DFT results

formula	symmetry	system	theory	remark	result	measured
Na2CuSnCl6	R3, rhombohedral	-	PET-OMat-S (machine-learned potential)	-	cell volume per atom 24.7 Å3/atom	-
AlYZn2	Fm-3m, cubic	-	PET-OMAD-S (machine-learned potential)	-	G_VRH 27.04 GPa; Young's modulus (Voigt–Reuss–Hill average) 72.43 GPa; c11 101.0 GPa; c12 62.11 GPa; c44 33.75 GPa; Voigt-Reuss-Hill Poisson ratio ν_VRH 0.339	-
WO2	R3m	-	vdW-DF-cx	-	cell volume per atom 11.4 Å3/atom	WO2 (P21/c): volume = 11.09 Å³/atom (diffraction)
CdZn3O4	R-3m, rhombohedral	-	DFT (r2SCAN)	-	cell volume per atom 10.6 Å3/atom	-
Cu2VTe3	P21/m, monoclinic	-	PBEsol+DMFT	-	max. long-lived d moment (PM state) 1.639 μB; max. d-shell μ_inst 2.374 μB; quasiparticle mass enhancement 1/Z 2.983	-
CoNiGe2Si2	R3m, rhombohedral	under biaxial strain of +2% in the (0001) plane	rMS-RPBEl	-	N(E) within ~0.2 eV of EF 0.221 states/eV per atom	-
AlB2-type PuB2	P6/mmm, hexagonal	+1% uniaxial deformation along [0001]	PET-OMat-S (machine-learned potential)	not the ground state	cell volume per atom 11.4 Å3/atom	unstrained PuB2 (P6/mmm): volume = 11.57 Å³/atom (diffraction)
Zr2FeNi9	P4/mmm	-	EAM (force field)	-	cell volume per atom 12.1 Å3/atom	-
Ag4InGaAl2S8	Amm2, orthorhombic	-	DFT-PBEsol	-	ΔEf -0.59 eV atom⁻¹	-
CuFeBi	P4/nmm, tetragonal	-	DFT-PBEsol	-	net magnetization 0.80 μB per atom	-
WSn3S7Te	Pm, monoclinic	-	r²SCAN+rVV10	-	average distance from the Sn site to its 6 nearest neighbors 2.633 Å	-
Sc6O3N2	C2/m	-	DFT-PBEsol	-	ΔEf -2.52 eV atom⁻¹	-
Sr2MnBr6	R-3, rhombohedral	-	r²SCAN+rVV10	doubtful	directionally averaged hole effective mass (harmonic mean) 2.363 m_e	-
CdSbO2F	P21/m, monoclinic	+2% uniaxial deformation along [010]	HSE06+BSE	-	RI at 589 nm (incl. excitons) 2.216	-
PdCu5P	P4/mmm, tetragonal	-	revTPSS	-	N(E) within ~0.2 eV of EF 0.420 states/eV per atom	-
AgAlGeS4	C2, monoclinic	-	DFT (r2SCAN)	-	ΔEf -0.65 eV atom⁻¹	-
UPt	Cmcm, orthorhombic	under biaxial strain of +1.2% in the (001) plane	PBEsol+SOC	doubtful: a label or description may not fit the structure that was computed	net magnetization 0.32 μB per atom	unstrained UPt (CrB type, Cmcm): saturation moment per atom = 0.113 μB
Cd2HgZn2Te5	R3m, rhombohedral	-	HSE12	-	calculated Eg 1.41 eV	-
Sc4Tl4Te7Se	R3m, rhombohedral	-	PET-OMAD-S (machine-learned potential)	-	bulk modulus B 37 GPa	-
C4H12Br4FeP	F-43m	-	HISS	-	highest spin moment of any atom 4.075 μB	-
GaBN2	P-4m2	-1% uniaxial strain along [110]	hybrid DFT (HSE06)	-	cell volume per atom 8.3 Å3/atom	-
Ba2In5Al3	P-4m2, tetragonal	under biaxial strain of +0.75% in the (001) plane	DFT-PBEsol	-	E_strained − E_unstrained 0.750 meV per atom; average in-plane normal stress (+ tensile, − compressive) 0.591 GPa	-
MgHgZnTe3	Imm2	+5.4% shear strain between [010] and [001]	DFT-PBEsol	-	CBM effective mass 0.07 m_e	-
Ce2Rh3Al	R-3m, rhombohedral	-	DFT-PBEsol	-	N(E) within ~0.2 eV of EF 1.431 states/eV per atom; G_VRH 43.17 GPa; Young's modulus (Voigt–Reuss–Hill average) 118.0 GPa; c11 243.7 GPa; c12 73.73 GPa; c13 107.5 GPa	-
Au3Cu7	C2/m	-	PET-OMAD-S (machine-learned potential)	without LO-TO splitting	highest-frequency Γ mode without LO–TO splitting 216 cm^-1	-
RbKTiCl6	I-4	-	hybrid DFT (HSE06)	-	calculated smallest direct gap 3.583 eV	-
Mo2IrNiSi2	F-43m, cubic	at a pressure of 2 GPa	DFT (r2SCAN)	-	lattice parameter along the a axis 11.36 Å; volumetric mass density 9.053 g/cm^3; mean NN distance 2.401 Å; min. Ir–1NN distance 2.447 Å; first-shell Ir bond distance (max.) 2.560 Å; volume change -0.903 %	-
MgGeAs2	I-42d, tetragonal	-	DD-PBE0	-	calculated smallest direct gap 1.179 eV	-
InAlPSb	P3m1, trigonal	-	AM05	-	N(E) within ~0.2 eV of EF 0.060 states/eV per atom; G_VRH 27.13 GPa; Young's modulus (Voigt–Reuss–Hill average) 69.87 GPa; c11 90.90 GPa; c12 38.36 GPa; c13 29.63 GPa	-
La2NiSb	Pnma, orthorhombic	-2% uniaxial deformation along [001]	hybrid DFT (HSE06)	-	N(E) within ~0.4 eV of EF 0.596 states/eV per atom; E_strained − E_unstrained 1.683 meV per atom; tension-positive uniaxial stress -1.031 GPa	-
ScU3Cu8Si8	I4mm, tetragonal	(001) plane strained biaxially by +4.5%, remaining dimensions unchanged	hybrid DFT (HSE06)	-	N(E) within ~0.4 eV of EF 0.300 states/eV per atom; spin polarization near the Fermi level 17.47 %; highest spin moment of any atom 2.182 μB	-
La4Cu4O4SSe3	P4mm, tetragonal	uniaxial ε_[110] = +1.6%, ε⊥ = 0	DFT (r2SCAN)	-	CBM effective mass 0.57 m_e	-